| formula | space group | case | theory | volume per atom [Å^3/atom] | lab value |
|---|---|---|---|---|---|
| BiF6V | R-3, no. 148 | - | DFT-PBEsol | 15 | - |
| 1T-niobium diselenide | P-3m1, no. 164 | +2.4% uniaxial strain along [11-20] | HSE06+D3(BJ) | 20 | unstrained NbSe2 (P-6m2): volume 22.24 Å³/atom (diffraction) |
| AuCu3InNi | P3m1, no. 156 | - | HSEsol | 14 | - |
| CoNi5 | Cmmm | - | MACE-MPA-0 (machine-learned potential) | 11 | - |
| CaSe2 | Pnnm, no. 58 | - | DFT-r2SCAN | 29 | - |
| ZnPbSn2O6 | R3 | - | DFT-r2SCAN | 13 | - |
| ordered Ti3Al0.5In0.5N | P4/mmm, no. 123 | - | DFT-r2SCAN | 14 | - |
| N5Sn2Ti3 | C2/m, no. 12 | - | DFT-PBEsol | 12 | - |
| O6PbSr2Zr | Pmna, no. 53 | - | DFT-PBEsol | 14 | - |
| FeInPb | Ima2, no. 46 | - | DFT-PBEsol | 20 | - |
| Hf3Ir2Nb3 | Pmm2, no. 25 | - | DFT-HSE06 | 18 | - |
| Ga4InN4Sb | Cm, no. 8 | - | DFT-PBEsol | 15 | - |
| cesium lead bromide | Cmcm, no. 63 | +1% uniaxial strain along [100] | DFT-PBEsol | 37 | unstrained CsPbBr3 (Pnma): volume 39.66 Å³/atom (293 K, diffraction) |
| C6H8N10O10 | P-1 | +0.8% biaxial strain in the (010) plane | r²SCAN+D3(BJ) | 10 | unstrained C6H8N10O10 (P-1): volume 10.11 Å³/atom (173 K, diffraction) |
| LaYbH2O4 | Pm | -0.8% biaxial strain in the (100) plane | PET-OMat-S (machine-learned potential) | 12 | - |
| Cd2Co5Fe | I4/mmm, no. 139 | - | BEEF-vdW | 14 | - |